Calculated properties

We ran PBE+D3(BJ) on NaMgP (P63mc) and found that its mean atomic volume is 23.6 Å³ per atom.
We ran DFT-PBEsol on MnPt2Al (Fm-3m) and found that its mean atomic volume is 14.4 Å³ per atom.
We ran DFT-PBEsol on Ga₂FeTe₄ (P4̄2m) (remark: not the ground state) and found that its mean atomic volume is 29.1 Å³ per atom.
When ordered Ga₀.₂₅Sc₀.₇₅N (P4̄3m) is calculated with PET-OMat-S (machine-learned potential), the mean atomic volume is 13.9 Å³ per atom.
We ran DFT-PBE on Al8P2As3Sb3 (P3m1) (+2.4% uniaxial strain along [0001]) and found that its mean atomic volume is 25.6 Å³ per atom.
When NbV₂MoC₄ (Pmm2) (at 5 GPa) is calculated with DFT-r2SCAN, the mean atomic volume is 10.0 Å³ per atom.
When MoHfK₂S₆ (P4/mmm) (at 6 GPa) is calculated with LAK, the mean atomic volume is 22.1 Å³ per atom.
When ordered Sn₀.₂₅Ge₀.₅Si₀.₂₅O₂ (P2/m) (-1% (001) biaxial strain) is calculated with rigid-ion Morse (force field), the mean atomic volume is 9.6 Å³ per atom.
We ran DFT-PBEsol on CsMnH3 (Pm-3m) and found that its mean atomic volume is 13.9 Å³ per atom.
We ran PBE+D3(BJ) on PtTaS₄ (P2/m) and found that its mean atomic volume is 19.1 Å³ per atom.
We ran PET-OMat-S (machine-learned potential) on AlGaInN₃ (Cm) (-2.4% (010) biaxial strain) and found that its mean atomic volume is 12.3 Å³ per atom.
When Ag₂Se (Pn3̄m) is calculated with PBE+D3 (remark: doubtful), the mean atomic volume is 29.6 Å³ per atom. In the lab, Ag2Se (P212121) shows a volume of 19.80 Å³/atom (diffraction).
We ran DFT-PBE on RbCuAlN2 (P-4m2) and found that its mean atomic volume is 17.2 Å³ per atom.
We ran DFT-PBEsol on cubic Laves phase Cr₂Nb (+3% (001) biaxial strain) and found that its mean atomic volume is 13.8 Å³ per atom. When unstrained Cr2Nb (Fd-3m) is measured, the volume is 14.13 Å³/atom (diffraction).
When Cr₂FeKO₈ (C2/m) (+1% (001) biaxial strain) is calculated with DFT-PBE, the mean atomic volume is 16.3 Å³ per atom.
We ran PET-MAD-S 1.6 (machine-learned potential) on YSc2InN4 (P4mm) and found that its mean atomic volume is 12.6 Å³ per atom.